First-principles data

compound, space group, case, method, remark, result, lab value
Sr₄SSe₃, R3̄m, -1% strain applied along the [112̄0] axis, GGA-PBE, -, "mh* (harmonic average over directions) 0.462 m₀; strain energy 0.645 meV atom⁻¹; σ (uniaxial, tension positive) -0.638 GPa", -
SnTiSi2O8, I-4m2, -, GGA-PBEsol, without LO-TO splitting, highest-frequency Γ mode without LO–TO splitting 1027 cm-1, -
Cu, -, -, optB88-vdW, -, V/N 11.8 Å3/atom, "volume 11.49 Å³/atom (180 K, diffraction)"
delta-Pd₂Al₃, -, under biaxial strain of -1.5% in the (112̄0) plane, GGA-PBE, -, density of states within about 0.2 eV of the Fermi energy 0.232 states/eV per atom, -
In8P7As, Fmm2, +2% biaxial strain in the (001) plane, HSE06@PBE, -, calculated Eg (direct) 0.951 eV, -
3C-SiC, F-43m, +1.5% biaxial strain in the (001) plane, MACE-MPA-0 (machine-learned potential), without LO-TO splitting, highest-frequency Γ mode without LO–TO splitting 731 cm-1, "unstrained SiC (3C (zinc blende), F-43m): highest zone-centre phonon 797.5 cm⁻¹ (292 K, FTIR reflectance)"
Zn₂Ga₃AlO₈, R3̄m, -, GGA-PBE, -, effective mass of electrons 0.27 m₀, -
CdMnS₂, P3m1, -, SevenNet-0 (machine-learned potential), not the ground state, V/N 24.1 Å3/atom, -
LuTlSSe, R3m, -, revPBE, -, calculated band-gap energy 1.19 eV, -
KZnInH6, P-6m2, -, PBE+U, -, calculated band-gap energy 1.33 eV, -
Sr₂TiFeO₆, Fm3̄m, in the unit cell of Sr₂RuFeO₆, HSE, -, net magnetic moment μ 0.40 μ_B/atom, -
SnPtSe₄, -, "freestanding sheet, in the unit cell of SnPtS₄", GGA-PBEsol, -, ionisation energy 5.07 eV, -